DFT results

Crystal & Space group & Case & Functional & Remark & Cell volume per atom [A^3/atom] & experimental value \\
\hline
RbGaAsH & P3m1 & - & DFT-PBEsol & - & 22.3 & - \\
chalcopyrite cadmium germanium arsenide & - & - & HSE03 & - & 25.4 & - \\
MoS$_3$ (molybdenum trisulfide) & P4/ncc & - & HSE06+D3 & - & 23.8 & - \\
K2Cd2OSe2 & C2/m & - & DFT-r2SCAN & - & 25.4 & - \\
SrCO$_3$ (strontium carbonate) & R3m & -1.5% axial strain in the [0001] direction & BEEF-vdW & - & 13.6 & unstrained SrCO3 (Pnma): volume = 12.76 Å³/atom (diffraction) \\
β-HgS & F-43m & - & PBEsol+D3 & - & 24.0 & volume = 25.05 Å³/atom (diffraction) \\
MnPd$_5$ & P4/mmm & - & DFT-r2SCAN & not the ground state & 14.9 & - \\
Mg$_5$S$_3$SeTe & Imm2 & at a pressure of 1 GPa & DFT (LDA) & - & 24.5 & - \\
TiRuSi$_2$ & Pmn2$_1$ & - & DFT-r2SCAN & - & 13.8 & - \\
tetragonal ordered In0.25Ga0.25Al0.5N & P-42m, #111 & external pressure of 2.5 GPa & DFT-PBEsol & - & 11.7 & - \\
TiMoCN & Pmm2 & - & DFT-PBEsol & - & 10.0 & - \\
SrAl$_2$Sb$_2$ & R$\bar{3}$m & - & DFT-PBEsol & - & 29.6 & - \\
Ta$_3$Pd & Cmmm & - & DFT-r2SCAN & - & 17.2 & - \\
Sr$_2$CN$_2$F$_2$ & P$\bar{3}$m1 & - & PET-MAD-S 1.6 (machine-learned potential) & - & 16.9 & - \\
Sc$_3$FeO & Pm$\bar{3}$m & - & r2SCAN+rVV10 & - & 16.3 & - \\
Sr$_2$OI$_2$ & Ibam & +1% isotropic strain within the (100) plane & PET-OMat-S+D3(BJ) (machine-learned potential) & - & 31.4 & unstrained Sr2OI2 (Ibam): volume = 31.09 Å³/atom (173 K, diffraction) \\
Li$_2$TlI$_3$ & P$\bar{4}$m2 & at a pressure of 3 GPa & DFT (LDA) & - & 28.5 & - \\
ZrSe$_2$ (zirconium diselenide) & R$\bar{3}$m & at a pressure of 4 GPa & GFN1-xTB (tight binding) & doubtful: it relaxed to a cell whose proportions differ from the given one's by over 8% & 22.9 & - \\
ScInO & R$\bar{3}$m & - & DFT-PBEsol & - & 17.2 & - \\
SrLiBi & I41md & - & r2SCAN+D3(BJ) & - & 29.8 & - \\
Ti$_2$Sn$_3$S$_7$Se$_3$ & P3m1 & - & PET-OMAD-S+D3(BJ) (machine-learned potential) & - & 20.3 & - \\
RbKNa2Se2 & P4mm & - & DFT-PBEsol & - & 29.5 & - \\
L12 VRh$_3$ & - & -2.4% axial strain in the [001] direction & MS1 & - & 13.2 & unstrained VRh3 (Pm-3m): volume = 13.66 Å³/atom (diffraction) \\
Bi$_2$S$_3$ (bismuth sulfide) & R$\bar{3}$c & -0.8% axial strain in the [0001] direction & DFT-PBEsol & - & 27.1 & unstrained Bi2S3 (Pnma): volume = 25.36 Å³/atom (diffraction) \\
anatase titanium dioxide & - & +1.6% axial strain in the [001] direction & PET-OMAD-S (machine-learned potential) & - & 11.4 & unstrained TiO2 (I41/amd): volume = 11.35 Å³/atom (298 K, diffraction) \\
Ba2La4S5O3 & Cm & - & DFT-PBEsol & - & 26.5 & - \\
ZnSiN$_2$ (zinc silicon nitride) & R3m & -1.5% isotropic strain within the (10$\bar{1}$0) plane & PET-OMat-S+D3(BJ) (machine-learned potential) & - & 10.3 & - \\
CdZnSeTe & P3m1 & -1.5% isotropic strain within the (0001) plane & PET-MAD-S 1.6 (machine-learned potential) & - & 28.1 & - \\
Tl$_6$Si$_5$ & R$\bar{3}$c & - & r2SCAN+D3(BJ)-ATM & - & 25.4 & - \\
CSi3 & Fmm2 & - & DFT-PBEsol & - & 15.3 & - \\
Ta2CrCo3 & R-3m & - & SevenNet-0 (machine-learned potential) & - & 12.9 & - \\
NaLiCdO2 & P3m1 & -3% biaxial strain in the (11-20) plane & MACE-MPA-0 (machine-learned potential) & - & 12.5 & - \\